Computed values

## monoclinic Ba2 Cl1 Cs1 S4 Sn1 (P2₁/c, no. 14)
PBE+D3 results
volume per atom: 30.6 Å^3/atom
measured: volume = 30.44 Å³/atom (153 K, diffraction)

## monoclinic CaSi₂O₅
LDA, Reuss's bound, as under hydrostatic pressure results
bulk modulus: 174 GPa
measured: bulk modulus = 178.2 GPa (single crystal, single-crystal X-ray diffraction to 5.9 GPa)

## LiBaB9O15 (R-3c), on the r2SCAN structure
B3LYP results
calculated bandgap energy: 7.68 eV

## orthorhombic Mn2 O4 Si1 (Pnma, no. 62)
HSEsol results
calculated Eg (direct): 3.68 eV